| crystal | symmetry | system | method | result | measured |
|---|---|---|---|---|---|
| PtS₂ (platinum(IV) sulfide) | P2₁/c | gap: HSE06, wavelength: 1550, thickness: 500 | HSE06 (with PBE's spin-orbit coupling added) | calculated direct–fundamental bandgap difference ΔE_g with spin-orbit coupling (SOC) 0.11 eV | - |
| As₂Rb₂Si | Ibam | - | r2SCAN | net magnetic moment μ 0.00 μB/atom | - |
| LiVH₂ (lithium vanadium hydride) | P4/mmm | - | r2SCAN | net magnetic moment μ 0.00 μB/atom | - |
| TiFeCo₄Si₂ (titanium iron cobalt silicide) | R-3m | - | r2SCAN | calculated band gap 0.00 eV | - |
| intermetallic PdCuSn | P6₃/mmc | - | r2SCAN | mass per unit volume 9.81 g/cm^3; energy of cohesion 3.93 eV atom⁻¹; density of states at the Fermi energy 0.229 per eV per atom | - |
| CsNbO3 | P4mm | - | r2SCAN+rVV10 | bulk modulus B_0 74 GPa | - |
| SrGa₃Te₄ (strontium gallium telluride) | P-6m2 | - | r2SCAN+rVV10 | formation energy from the elements -0.76 eV atom⁻¹ | - |
| intermetallic Hf₉Mo₃Re₂ | P6₃/mmc | - | r2SCAN | net magnetic moment μ 0.00 μB/atom | - |
| Sr2MnSnO6 | R-3 | - | r2SCAN | maximum magnetic moment on an individual atom 2.49 μ_B; spontaneous magnetization 0.00 T; energy of the lowest non-ferromagnetic order relative to the ferromagnetic state -4 meV per magnetic atom | - |
| LaWN3 | Pna21 | - | G₀W₀@r2SCAN | min. E_g^dir (G0W0, r2SCAN start) 1.40 eV; direct QP gap minus fundamental QP gap (G_0W_0 from r2SCAN) 0.00 eV | LaWN3 (R3c): smallest direct gap 2.2 eV (powder) |
| HfPtSi (hafnium platinum silicide) | F-43m | - | r2SCAN | calculated band gap 1.45 eV | - |
| Y₂CuGe₆ (yttrium copper germanide) | Amm2 | - | r2SCAN | mass per unit volume 6.43 g/cm^3; signed distance to the hull of all other phases (positive above) 67 meV atom⁻¹; energy of cohesion 4.37 eV atom⁻¹; density of states at the Fermi energy 0.21 per eV per atom | - |
| Cl₇SSb | Fmm2 | - | r2SCAN+D4 | mass per unit volume 2.44 g/cm^3; signed distance to the hull of all other phases (positive above) 79 meV atom⁻¹ | - |
| ReMn3 | Pm-3n | - | PBE | formation energy from the elements 0.08 eV atom⁻¹ | - |
| Na₂FeO₄ (sodium ferrate) | Cmcm | - | PBE | maximum magnetic moment on an individual atom 1.15 μ_B; spontaneous magnetization 0.00 T; energy of the lowest non-ferromagnetic order relative to the ferromagnetic state -11 meV per magnetic atom | - |
| intermetallic GdMg₉ | R-3m | - | PBE | maximum magnetic moment on an individual atom 7.17 μ_B; spontaneous magnetization 0.00 T; magnitude of the spin polarisation of the Fermi-level density of states 0.0 %; energy of the lowest non-ferromagnetic order relative to the ferromagnetic state -9 meV per magnetic atom | - |
| LaMnNiO₆Y | P-1 | transition: Curie | r2SCAN fit to orders | paramagnetic Curie temperature θ_p by total-energy mapping of magnetic orders 211 K; magnon bandwidth W from a fit to the energies of magnetic configurations 109 meV; spin stiffness D (fit to magnetic orderings) 88 meV Å² | - |
| ZrNbAl | P4/nmm | - | r2SCAN | formation energy from the elements -0.33 eV atom⁻¹ | - |
| ZrSe₃ (zirconium triselenide) | P2₁/m | - | diffusion Monte Carlo on cohesion (with LDA's fixed nodes) | DMC atomization energy per atom 4.62 eV atom⁻¹ | - |
| KBaPdAs | Pnma | - | r2SCAN | mean atomic volume 28.2 Å³ per atom | - |
| Mn₄TaS₈ (manganese tantalum sulfide) | P1 | - | r2SCAN | mass per unit volume 4.22 g/cm^3; energy of cohesion 4.38 eV atom⁻¹; density of states at the Fermi energy 0.111 per eV per atom | - |
| intermetallic ScRh₂Al | Fm-3m | - | r2SCAN | formation energy from the elements -1.16 eV atom⁻¹ | - |
| intermetallic Hf₄Al₃ | P6/mmm | no spin | r2SCAN | mean atomic volume 19.1 Å³ per atom | - |
| Er₃Ni₃AlSi₂ (erbium nickel aluminum silicide) | Amm2 | - | r2SCAN | mass per unit volume 8.29 g/cm^3; signed distance to the hull of all other phases (positive above) 106 meV atom⁻¹; density of states at the Fermi energy 0.56 per eV per atom | - |
| ScTa₂N₃ (scandium tantalum nitride) | P6₃/mmc | - | r2SCAN | net magnetic moment μ 0.00 μB/atom | - |
| Rb₂ZrI₆ (rubidium zirconium iodide) | P4/mnc | - | r2SCAN+rVV10 | mean atomic volume 41.9 Å³ per atom | - |
| CeCdV₂O₈ (cerium cadmium vanadium oxide) | I-4m2 | - | HSE06 | calculated band gap 3.25 eV | - |
| MgRb₂S₄Si | Fddd | - | r2SCAN+rVV10 | formation energy from the elements -1.36 eV atom⁻¹ | - |
| Fr₄BaU₃O₁₂ (francium barium uranium oxide) | Im-3 | - | r2SCAN | mass per unit volume 8.42 g/cm^3; signed distance to the hull of all other phases (positive above) 55 meV atom⁻¹ | - |
| BaCd₂P₂ (barium cadmium phosphide) | P-3m1 | - | r2SCAN+rVV10 | mass per unit volume 5.56 g/cm^3; signed distance to the hull of all other phases (positive above) -85 meV atom⁻¹; energy of cohesion 3.15 eV atom⁻¹ | - |
| Hf3Zr2Sb3 | P63/mcm | - | r2SCAN+rVV10 | mass per unit volume 10.35 g/cm^3; signed distance to the hull of all other phases (positive above) 71 meV atom⁻¹; energy of cohesion 5.67 eV atom⁻¹; density of states at the Fermi energy 0.91 per eV per atom | - |
| orthorhombic neodymium chromite | - | - | PBE | mass per unit volume 6.93 g/cm^3; signed distance to the hull of all other phases (positive above) -68 meV atom⁻¹ | density 7.088 g/cm³ (perovskite, from unit-cell volume) |